Simulation summary

crystal  space group  system  theory  volume per atom [Å3/atom]  measured
CoNi2Al3  P4/mmm  -  DFT-r2SCAN  11.6  -
Sr2FeTaO6  P4/mmm  -  DFT-PBEsol  12.3  Sr2FeTaO6 (P21/c): volume 12.57 Å³/atom (diffraction)
Ga2Si2S7  C2/m  -  DFT-r2SCAN  21.7  -
ordered Sn3.5Si0.5C3  R3m  -  DFT-PBEsol  17.8  -
IrCu7  P-6m2  -  DFT-PBEsol  13.0  -
ordered BeBr1.5I0.5  Cm  -  MACE-MPA-0+D3(BJ) (machine-learned potential)  28.9  -
WMo2S2Se2Te2  P3m1  -1% biaxial strain in the (0001) plane  r2SCAN+D3(BJ)  21.3  -
wurtzite-kesterite Ag2ZnSiS4  -  +3% uniaxial strain along [010]  DFT-PBEsol  20.4  -
Fe14CoNi  I4/mmm  -  DFT-PBEsol  11.0  -
W5Ta  P4/mmm  +2% biaxial strain in the (001) plane  SCAN  16.2  -
Zr4Fe7Ge6  Im-3m  +1.5% biaxial strain in the (001) plane  PET-OMat-S (machine-learned potential)  14.9  -
CaCdSn  P63/mmc  -  SG4  25.6  -
Ba3In2As2P2  Cm  -1.5% biaxial strain in the (001) plane  SOGGA  28.2  -
NaPbLaBr6  P3  -  DFT-HSE06  29.3  -
ZrHfCu  I4mm  -  PET-OMat-S (machine-learned potential)  19.1  -
Rb2LiInH6  Fm-3m  -  DFT-PBEsol  13.9  -